1. ZrBa2S4 in I4/mmm, (100)-oriented surface, 4.9 Å thick: HSE06@PBE theoretical band gap 2.89 eV
2. TaWSi4 in Cmmm: r²SCAN+SOC theoretical band gap 0.00 eV
3. Cd2SSe in P4/mmm, (110)-oriented surface, 11.1 Å thick: r²SCAN+rVV10 (remark: doubtful: it includes the strain energy of another functional's geometry) E_surf 0.47 J m⁻²
4. HfSnS2Se2 in Pm: HSEsol (remark: doubtful: so small a gap may close between the k-points) theoretical band gap 0.04 eV
5. CdI2-type FeBr2, nanosheet, N = 3 layers: PBEsol electron work function 4.93 eV
6. AuHO2 in Pmn2_1, nanosheet, N = 2 layers: rVV10 ionization energy 6.68 eV
7. AlScYN3 in P1, Sc_{Y}^× (site 2 of 2), cell size N_atoms = 24: PBE0 theoretical widest DOS gap near the Fermi level EF 2.200 eV, theoretical energy gap between occupied and unoccupied states 2.200 eV
8. wurtzite MgO, (11-20)-oriented surface, 5.0 Å thick: LDA electron affinity χ 2.99 eV [experiment: MgO (Fm-3m): electron affinity 0.85 eV]
9. GaAlCl6, Pb_{Ga} in a sheet, 1 in every 4 substituted: r2SCAN net μ_spin per cell 1 Bohr magnetons, maximum atom-resolved spin moment 0.205 Bohr magnetons
10. CuZrSiP in P4/nmm, Va_{Si}^×, cell size N_atoms = 32: PBE mean density of states in a window of roughly ±0.4 eV centred on EF 0.218 states/eV per atom
11. Be4CuCd in F-43m, neutral Cu vacancy, 24-atom cell: WC (remark: doubtful) mean density of states in a window of roughly ±0.4 eV centred on EF 0.145 states/eV per atom
12. Al5Ni2 in R-3m, Ge_{Al} (site 2 of 3), 1 in every 20 substituted: TPSS mean density of states in a window of roughly ±0.4 eV centred on EF 0.394 states/eV per atom
13. Al6P2As3Sb in Cm, (010)-oriented surface, 18.2 Å thick: PET-OMat-S+D3(BJ) (machine-learned potential) E_surf 0.89 J m⁻²
14. orthorhombic ZnGeN2 in Pna2_1: PBEsol average volume per atom 11.3 Å³ per atom [experiment: volume 11.40 Å³/atom (diffraction)]
15. stannite SnHgCu2Se4, Va_{Cu}^×, relative to the pure elements, supercell of 32 atoms: PBE formation energy 0.46 eV
16. Sn3S2Se4 in R3, sheet, 2 layers: r²SCAN+D3(BJ) (remark: doubtful) ionization energy 6.57 eV